crystal, space group, system, method, result, experimental value
rock salt CaSe, -, -, GGA-PBEsol, lattice parameter along the a axis 5.868 angstrom; density ρ 3.913 g/cm^3; mean distance to the closest neighbouring atom 2.934 angstrom; avg. distance from Ca to its 6 NNs 2.934 angstrom, "a = 5.91 Å (rocksalt), density 3.8 g/cm³ (cubic, 298 K)"
isoferroplatinum (Pt3Fe), -, -, r²SCAN, lattice parameter along the a axis 3.889 angstrom; density ρ 18.09 g/cm^3; mean distance to the closest neighbouring atom 2.750 angstrom; avg. distance from Pt to its 12 NNs 2.750 angstrom, "a = 3.88 Å (L1_2), density 18.42 g/cm³ (isoferroplatinum, calculated from X-ray cell)"
LuTaS4, C2/c, +1% uniaxial strain along [001], HSE, lattice parameter along the a axis 7.785 angstrom; b-axis lattice constant 13.35 angstrom; c-axis length 6.122 angstrom; density ρ 6.346 g/cm^3; mean distance to the closest neighbouring atom 2.425 angstrom; shortest center-to-vertex distance in the Lu coordination polyhedron 2.682 angstrom, -
HfZrN, Cmmm, -, r²SCAN, lattice parameter along the a axis 7.526 angstrom; b-axis lattice constant 7.667 angstrom; c-axis length 3.275 angstrom; density ρ 9.970 g/cm^3; mean distance to the closest neighbouring atom 2.243 angstrom, -
HfTaGaC, P-3m1, -1% biaxial strain in the (11-20) plane, r²SCAN, lattice parameter along the a axis 3.175 angstrom; c-axis length 13.57 angstrom; density ρ 12.27 g/cm^3; mean distance to the closest neighbouring atom 2.354 angstrom; shortest center-to-vertex distance in the Hf coordination polyhedron 2.224 angstrom; longest Hf–X distance (X = first-shell neighbor) 2.239 angstrom, -
Nb3MoCo2, Fmm2, -, r²SCAN, lattice parameter along the a axis 4.931 angstrom; b-axis lattice constant 8.582 angstrom; c-axis length 8.499 angstrom; density ρ 9.097 g/cm^3; mean distance to the closest neighbouring atom 2.543 angstrom, -
ScZnAlO4, R3m, -, r²SCAN, lattice parameter along the a axis 3.221 angstrom; c-axis length 25.31 angstrom; density ρ 4.409 g/cm^3; mean distance to the closest neighbouring atom 1.927 angstrom; shortest center-to-vertex distance in the O coordination polyhedron 1.860 angstrom; longest O–X distance (X = first-shell neighbor) 2.134 angstrom, -
RbLaSe2, R-3m, -, GGA-PBEsol, lattice parameter along the a axis 4.411 angstrom; c-axis length 23.53 angstrom; density ρ 4.804 g/cm^3; mean distance to the closest neighbouring atom 3.115 angstrom, "a = 4.431, c = 23.71 Å (153 K, X-ray diffraction)"